r2SCAN meta-GGA run on InS6Sc3 (space group C2, monoclinic) finished: net magnetization = 0.00 μB/atom
r2SCAN meta-GGA run on Ba3Cr2Se6 (space group R-3c, rhombohedral) finished: net magnetization = 0.00 μB/atom
r2SCAN+rVV10 run on cadmium polonide (CdPo) (space group F-43m, cubic) finished: elastic shear modulus = 11 GPa, Young's modulus = 30 GPa
r2SCAN meta-GGA run on GaS3Sc4 (space group I4/mmm, tetragonal) finished: r2SCAN electron-phonon resistivity at room temperature in the lowest-resistivity direction, including any SOC correction = 23.12 μΩ-cm
Boltzmann equation in r2SCAN run on rhombohedral Lu6O12U finished: r2SCAN BTE coherent share of κ_lat at room temperature = 8.65 %, maximum-to-minimum directional phonon thermal conductivity ratio at room temperature from the r²SCAN functional = 1.37, r2SCAN phonon thermal conductivity κph in the direction of poorest heat conduction at room temperature = 4.58 W m⁻¹ K⁻¹, mean fractional phonon linewidth ⟨Γ/ω⟩ at room temperature from r²SCAN = 2.1 %
HSE06 hybrid DFT run on Sb4O5I2 (space group P21/c) finished: computed electronic band gap = 2.55 eV
HSE06 hybrid DFT run on strontium metaniobate (SrNb2O6) (space group Pbcn, orthorhombic) finished: computed direct gap Eg^dir = 5.48 eV, computed fundamental gap including spin–orbit effects = 5.47 eV, volumetric mass density = 5.07 g/cm³, formation energy with respect to competing phases = 10 meV atom⁻¹ [experiment: SrNb2O6 (P21/c): band gap 4.18 eV (powder, UV-vis diffuse reflectance absorption edge); SrNb2O6 (monoclinic, P21/c): density 5.11 g/cm³ (298 K)]
optB86b-vdW run on BaGa (space group R-3m, rhombohedral) finished: net magnetization = 0.00 μB/atom
DFT-LDA run on ScHfGe4 (space group Amm2), compare: mixture finished: LDA equilibrium volume = 17.04 A^3/atom, LDA formation energy = -0.645 eV per atom
r2SCAN meta-GGA run on metamunirite (sodium metavanadate) finished: r2SCAN-BTE κl ∥ a at room temperature = 1.27 W m⁻¹ K⁻¹, lattice thermal conductivity along the b axis at room temperature (BTE, r2SCAN) = 3.93 W m⁻¹ K⁻¹, r2SCAN BTE lattice thermal conductivity along c at room temperature = 0.95 W m⁻¹ K⁻¹, κ-weighted median phonon MFP (r2SCAN, BTE, 300 K) = 3.3 nm, lattice contribution to the thermal conductivity at room temperature (directional average, single isotope per element, r2SCAN + BTE) = 2.06 W m⁻¹ K⁻¹, Γ_4ph/Γ_total of heat-carrying phonons at room temperature (r2SCAN, BTE) = 21.6 %
r2SCAN+rVV10 run on AgGaS2Se2Zn2 (space group Cm, monoclinic) finished: heat of formation = -0.68 eV per atom
r2SCAN+rVV10 run on Co8Pt3 (space group C2/m, monoclinic) finished: net magnetization = 1.49 μB/atom
r2SCAN meta-GGA run on Sc5P4S (space group I4/m) finished: electrical resistivity of a square nanowire 8 nm wide at room temperature (r2SCAN) = 31.5 μΩ-cm
r2SCAN, from the optical spectrum run on C15b HfNi5 finished: conduction-electron plasma energy = 2.86 eV
r2SCAN meta-GGA run on B2Os3Sc (space group P6/mmm, hexagonal) finished: volumetric mass density = 13.76 g/cm³, formation energy with respect to competing phases = 153 meV atom⁻¹, cohesive energy per atom = 7.13 eV per atom, density of states at the Fermi level = 0.45 per eV per atom
r2SCAN, from the Fermi surface run on Ca8Fe3N8 (space group C2/m) finished: average Drude plasma frequency = 0.96 eV
r2SCAN meta-GGA run on CaGe2 (space group P-3m1) finished: atomic volume = 23.0 A^3/atom
r2SCAN meta-GGA run on cubic perovskite SrFeO3 (space group Pm-3m) finished: volumetric mass density = 5.67 g/cm³, formation energy with respect to competing phases = -31 meV atom⁻¹, cohesive energy per atom = 5.27 eV per atom, density of states at the Fermi level = 0.17 per eV per atom [experiment: density 5.488 g/cm³ (perovskite, from unit-cell volume)]
DFT (PBEsol) run on full-Heusler InNi2Sc finished: elastic shear modulus = 60 GPa, Young's modulus = 156 GPa
linear response in r2SCAN run on GaNi2Y2 (space group Immm, orthorhombic) finished: λe-ph = 0.39
r2SCAN+rVV10 run on holmium oxysulfate (Ho2O2(SO4)) (space group C2/c, monoclinic) finished: atomic volume = 11.4 A^3/atom
r2SCAN+rVV10 run on niobium tetraiodide (NbI4) (space group Cmc2_1, orthorhombic) finished: net magnetization = 0.00 μB/atom
r2SCAN+rVV10 run on BaCu2O2 (space group I4_1/amd, tetragonal) finished: volumetric mass density = 6.08 g/cm³, formation energy with respect to competing phases = 7 meV atom⁻¹, cohesive energy per atom = 4.76 eV per atom
r2SCAN, static, by perturbation theory run on Er4O4S3 (space group Amm2, orthorhombic) finished: max. static d_eff (all polarizations parallel) = 10.01 pm/V, static powder d_eff = 5.69 pm/V